According to r²SCAN+D3(BJ), delafossite ScCuO2 in R-3m (+2.25% shear strain between [11-20] and [1-100]) has a static dielectric constant of 12.3.
At the PBEsol level, CNbTa in P3m1 shows a formation energy of -0.61 eV/atom.
According to HSEsol, BiO<sub>6</sub>Pb<sub>2</sub>Sc in Fm-3m has a calculated smallest direct gap of 3.260 eV.
According to HSEsol, Ba<sub>2</sub>O<sub>6</sub>TiZr in P4/mmm (at 8 GPa) has a calculated band gap of 3.31 eV. Measurements on Ba2O6TiZr (alloy, Pm-3m) at ambient pressure find a band gap of 3.3 eV (diffuse reflectance).
At the PBE+U level, Cr<sub>2</sub>O<sub>7</sub>Sc<sub>2</sub> in I4<sub>1</sub>/amd shows a net magnetic moment of 0.00 μB/atom.
At the PBE+D3(BJ) level, S<sub>3</sub>SeSn<sub>2</sub> in P3m1 (-0.5% biaxial strain in the (0001) plane) shows a volume of 23.2 Å³/atom.
According to MS2, a two-dimensional structure of NbS<sub>2</sub> (niobium(IV) sulfide) has a work function of 6.17 eV.
According to rSCAN, Al2PAs in R3m (+1% biaxial strain in the (0001) plane) has a calculated smallest direct gap of 2.597 eV.